Simulation summary

ThCr2Si2-type BaPd2As2
functional: r²SCAN+rVV10
E_coh: 4.29 eV atom⁻¹

barium aluminum selenide (BaAl4Se7) [Pc], on the r2SCAN+rVV10 structure
functional: CAM-B3LYP
calculated band gap: 6.2 eV

PrB6 [Pm-3m]
functional: revPBE
lattice constant a: 4.167 Å
measured: a = 4.12 Å (D2_1 (CaB6 type))

CdCl2-type cobalt(II) chloride [R-3m]
functional: PET-OMATPES (a learned potential that was trained on r²SCAN), at its own relaxed structure and not DFT's
E_form: -1.0 eV atom⁻¹
measured: formation enthalpy -317.1 kJ/mol (298 K)

Cu2MnAl Heusler alloy
functional: DFT (PBEsol)
E_form: -0.1 eV atom⁻¹

tin thiohypodiphosphate [Pc]
functional: RPBE
remark: it relaxed far from the starting structure
lattice constant a: 6.851 Å
b: 9.094 Å
c: 14.298 Å
∠(a, c): 125.17 °
measured: a = 9.378, b = 7.488, c = 6.513 Å (ferroelectric monoclinic Pn, Pn setting, x-ray diffraction, on the paper's own axes)

beta-silver telluride
functional: DFT (PBE)
lattice constant a: 8.021 Å
b: 4.528 Å
c: 9.142 Å
∠(a, c): 122.03 °
measured: a = 8.162, b = 4.467, c = 8.973 Å (monoclinic beta phase, P21/c setting, on the paper's own axes)

cubic hafnium(IV) nitride [I-43d]
functional: r²SCAN+D4
isotropic shear modulus: 123 GPa
polycrystalline elastic modulus E: 311 GPa
isotropic Poisson ratio ν: 0.267
elastic modulus C11: 416 GPa
elastic modulus C12: 127 GPa
elastic modulus C13: 127 GPa